First-principles data

claudetite (As<sub>2</sub>O<sub>3</sub>), on the r2SCAN+rVV10 structure; G0W0 from r2SCAN, plus r2SCAN's shift by spin-orbit coupling; calculated band gap: 5.99 eV; vs lab value: band gap = 4.0 eV (monoclinic)
TlGaTe<sub>2</sub> (I4/mcm); LAK; calculated band gap: 1.20 eV; vs lab value: band gap = 1.2 eV (indirect)
kyawthuite (BiSbO4) (C2/c); HSE06; calculated band gap: 4.29 eV
full-Heusler Ru<sub>2</sub>TiGe; rVV10; calculated band gap: 0.00 eV
rock salt NaCl, on the r2SCAN structure; DD-RSH-CAM; calculated band gap: 9.03 eV; vs lab value: band gap = 8.81 eV
corundum-type Rh<sub>2</sub>O<sub>3</sub>; B3LYP; calculated band gap: 2.75 eV; vs lab value: band gap = 1.4 eV (I)
MnPS<sub>3</sub> (C2/m), on the r2SCAN+rVV10 structure; G0W0 from r2SCAN+U with spin-orbit coupling; calculated band gap: 3.57 eV; vs lab value: band gap = 3.0 eV (monoclinic)
β-LiGaO<sub>2</sub>; BEEF-vdW; calculated band gap: 3.30 eV; vs lab value: band gap = 5.6 eV (powder, optical band gap)
CaMn<sub>2</sub>O<sub>4</sub> marokite; B3LYP; calculated band gap: 4.18 eV
tetragonal TlInSe2 (I4/mcm); RPBE; calculated band gap: 1.00 eV; vs lab value: band gap = 1.1 eV
rock salt SrS (Fm-3m); HSEsol; calculated band gap: 3.28 eV; vs lab value: band gap = 4.3 eV (rock salt, indirect)
rutile-type ZnF<sub>2</sub>; HSE06; calculated band gap: 6.11 eV; vs lab value: band gap = 7.0 eV